First-principles data

| formula | space group | system | theory | remark | result | experiment |
|---|---|---|---|---|---|---|
| Ba2O6PbRu | P4/mmm, No. 123 | uniaxially strained by +3.6% along [100] | PBE | doubtful | electronic density of states near the Fermi level (within about 0.2 eV) 0.160 states/eV per atom; near-E_F spin polarization -19.98 % | - |
| LiNiO2 | P4/mmm, No. 123 | - | vdW-DF | - | volume 8 Å^3/atom | - |
| ordered Cd0.5Zn0.5Se0.5Te0.5 | R3m, No. 160 | - | optB88-vdW | - | lowest ω_opt(Γ) (< 0 if imaginary) 50.57 cm⁻¹ | - |
| ordered MoSe1.5S0.5 | - | sheet | r2SCAN | - | theoretical smallest valence-to-conduction band gap at the same k-point 1.561 eV | - |
| monoclinic HfO2 | P21/c | -1.5% biaxial strain in the (001) plane | MACE-MPA-0 (machine-learned potential) | - | strain energy 6.492 meV per atom; average in-plane stress (tensile positive) -5.937 GPa | - |
| AlAuC2Mn6 | P4/mmm, No. 123 | - | MACE-MPA-0 (machine-learned potential) | - | volume 12 Å^3/atom | - |
| Ni3Pt | Pm-3m, No. 221 | using the Ni3Fe cell parameters | PBEsol | - | mean distance to the closest neighbouring atom 2.466 Å; mean distance d_avg of the 12 nearest atoms from the Pt site 2.466 Å | - |
| MgSn2O3 | - | sheet, +2% uniaxial strain along a shortest lattice vector | LDA | - | theoretical band gap 2.3 eV | - |
| Na2NiO6 | R-3 | - | PBE | - | formation enthalpy -0.7 eV atom⁻¹ | - |
| ordered Ta0.5Nb0.5Si2 | P2, No. 3 | applied [001]–[100] shear of +1.12% | PBEsol | - | theoretical band gap 0.0 eV | - |
| cubic Laves phase Fe2Zr | - | - | PBEsol | - | elastic stiffness constant C44 88.46 GPa; highest spin magnetic moment among all atomic sites 1.730 Bohr magnetons; Voigt-Reuss-Hill Poisson ratio ν_VRH 0.314; polycrystalline longitudinal sound velocity 5.808 km/s; v_t (polycrystal) 3.026 km/s; Debye temperature from elastic constants 420.1 K | ordered moment 1.56 μB (MgCu2 type, for Fe), Poisson's ratio 0.26 (polycrystal, derived from the sound-velocity E and G of Okada et al.), longitudinal speed of sound 5.67 km/s (on a polycrystal), transverse speed of sound 3142 m/s (C15 Laves, polycrystal, 0.9% porosity, ultrasonic pulse-echo), Debye temperature 432 K (polycrystal, from elastic constants, from sound velocities) |
| InAl2Sb2As | Imm2 | - | PBEsol | - | formation enthalpy -0.2 eV atom⁻¹ | - |